Q: What does PBEsol give for orthorhombic KSbCuO3 (No. 44)?
A: The enthalpy of formation is -0.92 eV per atom.

Q: What does PET-OMat-S (machine-learned potential) give for monoclinic ordered Sc0.5Al0.25Ga0.25N (No. 8)?
A: The G_VRH is 120.6 GPa and the Young's modulus (Voigt–Reuss–Hill average) is 300.8 GPa.

Task: estimate the SevenNet-0 (machine-learned potential) result for rhombohedral ordered Sc0.8In0.2N (No. 166).
Answer: K0 175 GPa

Q: What does r²SCAN give for forsterite (Mg2SiO4) (Pnma) (-0.8% uniaxial strain along [100])?
A: The effective mass of electrons is 0.42 mₑ.

Task: estimate the PBE result for Cu3Au-type MnPd3.
Answer: magnetization M 1.14 μ_B/atom

Q: What does PBE give for TiSiC2 (P63mc) (on the lattice of HfSiC2)?
A: The total (electronic + ionic) dielectric constant is 20.6.

Q: What does PBE give for tetragonal TiTaCN (No. 123) (on the lattice of TiHfCN)?
A: The D(E) averaged from about 0.2 eV below to about 0.2 eV above EF is 0.381 states/eV per atom, the Fermi-surface average of vF is 7.358 10⁵ m/s, the Drude ħω_p (rms average over x, y and z) is 7.170 eV, the basal-plane Drude plasma energy ħω_p is 7.258 eV, the c-axis Drude plasma frequency is 6.990 eV and the direction-averaged resistivity scaling figure of merit (ρ0λ) is 7.437 10⁻¹⁶ Ω m².

Task: estimate the PET-OMAD-S (machine-learned potential) result for rhombohedral Ca2SrP2O8 (No. 166) (+3.6% uniaxial strain along [0001], other dimensions held).
Answer: ΔE vs. the undeformed cell 9.016 meV/atom and uniaxial normal stress (compression negative) 6.344 GPa

Task: estimate the PBE result for tetragonal ordered Ba0.5Sr0.5ZrO3 (No. 123).
Answer: calculated E_gap 3.23 eV

Task: estimate the WC result for cubic YB6 (No. 221).
Answer: enthalpy of formation -0.40 eV per atom

Task: estimate the optB88-vdW result for HfGeSi4N8 (R3m) (-3% biaxial strain in the (10-10) plane, other dimensions held).
Answer: effective mass of electrons 0.39 mₑ

Task: estimate the r²SCAN result for monoclinic GeSi2O6 (No. 5) (+0.5% biaxial strain in the (001) plane).
Answer: ΔE vs. the undeformed cell 0.017 meV/atom and mean in-plane stress (negative in compression) 0.445 GPa

Task: estimate the PBEsol result for cubic CeZrNi4 (No. 216).
Answer: cell parameter a 6.978 Å, calculated density 9.113 g/cm^3, mean nearest-neighbour (NN) spacing 2.603 Å, shortest Ce–neighbor distance in the first coordination shell 2.894 Å and maximum first-shell bond length around cerium 3.021 Å

Q: What does PBE give for CaGaGeH (P3m1)?
A: The calculated E_gap is 0.46 eV.

Task: estimate the PBEsol result for wurtzite CdTe (P63mc) (started as wurtzite).
Answer: elastic stiffness coefficient c33 71.54 GPa, elastic stiffness coefficient c44 11.81 GPa, ν_VRH 0.351, polycrystalline longitudinal sound velocity 3.217 km s⁻¹, aggregate shear-wave velocity VS 1.540 km s⁻¹ and Debye characteristic temperature from elastic data 158.8 K
Experiment gives CdTe (F-43m) a Debye temperature of 162 K. Experiment gives CdTe (zincblende, F-43m) a Poisson's ratio of 0.41, a longitudinal speed of sound of 3.4 km/s (300 K) and a transverse speed of sound of 1.7 km/s (300 K).

Q: What does MACE-MPA-0 (machine-learned potential) give for tetragonal LiBiTi2O6 (No. 123)?
A: The elastic stiffness coefficient c44 is 60.98 GPa, the ν_VRH is 0.308, the polycrystalline longitudinal sound velocity is 6.824 km s⁻¹, the aggregate shear-wave velocity VS is 3.593 km s⁻¹ and the Debye characteristic temperature from elastic data is 525.6 K.

Task: estimate the r²SCAN result for hexagonal WCu5 (No. 182) (at 3 GPa).
Answer: average volume per atom 12.2 Å³ per atom

Q: What does SevenNet-0 (machine-learned potential) give for LaNbO4 (P-4m2)?
A: The average volume per atom is 12.6 Å³ per atom.
Experiment gives LaNbO4 (C2/c) a volume of 13.95 Å³/atom (diffraction).

Q: What does RPBE+D3 give for Ga2AlBP4 (Pm) (-4.5% biaxial strain in the (001) plane)?
A: The average volume per atom is 17.2 Å³ per atom.

Task: estimate the LDA result for orthorhombic MgAg2 (No. 71) (-0.75% uniaxial strain along [001]).
Answer: cell parameter a 3.024 Å, unit cell dimension b 3.801 Å, unit cell dimension c 8.649 Å, calculated density 8.019 g/cm^3, mean nearest-neighbour (NN) spacing 2.822 Å and shortest Mg–neighbor distance in the first coordination shell 2.822 Å

Task: estimate the HSE06@PBE result for a free-standing 2D crystal of ordered Zn0.5Hg0.5Br2.
Answer: valence band maximum below the vacuum level 7.49 eV

Task: estimate the HSE06@PBE result for rutile GeO2 (No. 136) (+1% biaxial strain in the (001) plane).
Answer: calculated minimum direct band gap 3.212 eV
In the lab, unstrained GeO2 (rutile, P42/mnm) shows a band gap of 4.68 eV.

Q: What does PET-MAD-S 1.6+D3(BJ) (machine-learned potential) give for monoclinic TiCl4 (No. 13) (-0.8% biaxial strain in the (001) plane)?
A: The ΔE vs. the undeformed cell is 0.256 meV/atom and the mean in-plane stress (negative in compression) is -0.212 GPa.

Task: estimate the r²SCAN result for rhombohedral ordered CaSe0.5Te0.5 (No. 160).
Answer: average volume per atom 39.7 Å³ per atom